DFT results

Our DFT code (r²SCAN) gives MoSe2 grown at 1100 °C (anion share 0.8) with Nb at a doping level of 10^20.6 cm⁻³ (remark: in holes, at the solubility limit) a log10 of the doping limit in cm⁻³ of 21.01.
DFT-r2SCAN predicts that Ti2WB6 (space group C2/m) has an atomic volume of 9 Å³ per atom.
VASP (PBEsol) predicts that GaAs grown at 850 °C (anion share 0.5) with Be at a doping level of 10^18.5 cm⁻³ (remark: in holes, at the solubility limit) has a log10 of the doping limit in cm⁻³ of 20.73.
DFT-r2SCAN gives ordered Mg0.5Zn2.5N2 (space group C2) a mass per unit volume of 5.97 g/cc and a cohesive energy E_c of 2.95 eV per atom.
HSE (33% exact exchange) defect energies in mass action gives GaAs, doped with 10^18.06 cm⁻³ Zn, grown at 800 °C with anion share 0.15 (remark: an upper limit) a compensating charge density (log10 of the value in cm⁻³) of 12.
DFT-r2SCAN gives CuGaCl4 (space group P-42c) a calculated minimum direct band gap of 2.40 eV.
vdW-DF3-opt2 predicts that Ac2BiI2 (space group R-3m) has a formation energy of -1.3 eV per atom.
DFT-PBE gives the (0 0 1) facet of NbRh (space group Pmma) a work function φ of 4.7 eV.
r²SCAN, averaged at 300 K predicts that ThW2O8 (space group I4/m) has a direction-averaged hole mass of 6.26 m_0.
DFT-HSE06 gives Cu2ZnI4 (space group I-4) a calculated minimum direct band gap of 2.93 eV. In the lab, Cu2ZnI4 (I-42m) shows a band gap of 3.1 eV (film, optical absorption).
DFT-PBE predicts that Ba2CaLaSi2 (space group P-4m2) has an atomic volume of 35 Å³ per atom.
DFT-HSE06 gives ordered LaI1.5Br1.5 (space group P-6) a calculated band gap of 3.8 eV.